Calculated properties

crystal; symmetry; system; theory; remark; result; observed
Ti4RhAg(110) slab; P4/mmm, no. 123; 4.2 Å film; r2SCAN+rVV10; -; density of states within about 0.2 eV of the Fermi level 1.543 states/eV per atom; -
VMoPt4Si6; Pm, no. 6; v_Pt^{0} center (site 1 of 4), 24-atom cell; HSE06 hybrid DFT; -; density of states within about 0.4 eV of the Fermi level 0.191 states/eV per atom; -
ZrSn2S4Se2; C2/m, no. 12; 2D sheet, 2 layers; r2SCAN+rVV10; -; hole mass (harmonic mean over directions) 0.479 m_e; -
V10Si6C; P-31m, no. 162; Ta_V center (site 3 of 3), 1 in 20; r2SCAN meta-GGA; -; density of states within about 0.4 eV of the Fermi level 0.643 states/eV per atom; -
Pt7ZnSi2; I4/mmm, no. 139; Si_i^{0} center, 30-atom cell, from the pure elements; HSE06 hybrid DFT; doubtful: it includes the strain energy of another functional's geometry; defect formation energy 0.31 eV; -
PdAg5Sn2; P3m1; -; DFT-LDA; -; density of states within about 0.4 eV of the Fermi level 0.325 states/eV per atom; -
NaAuC2; P4/mmm; (110) surface, 10.5 Å film; TASK; -; ionization energy 5.47 eV; -
UNI; P4/nmm; sheet, 2 layers; rVV10+SOC; doubtful; work function 4.37 eV; -
MgScRhPd; F-43m; (110) surface, 11.2 Å film; BLYP; -; work function 3.23 eV; -
LiRuO3(001) slab; Pnma, no. 62; 5.0 Å film; PBEsol+DMFT; -; calculated band gap 0.00 eV; -
orthorhombic ZnGeN2; Pna21; (010) surface, 9.6 Å film; HSE06 hybrid DFT; -; calculated smallest direct gap 2.916 eV; bulk ZnGeN2 (Pna21): band gap = 3.2 eV (powder, diffuse reflectance at room temperature)
wolframite-type ScNbO4; P2/c; (010) surface, 11.3 Å film; r2SCAN+D3(BJ)-ATM; -; electron affinity 3.28 eV; -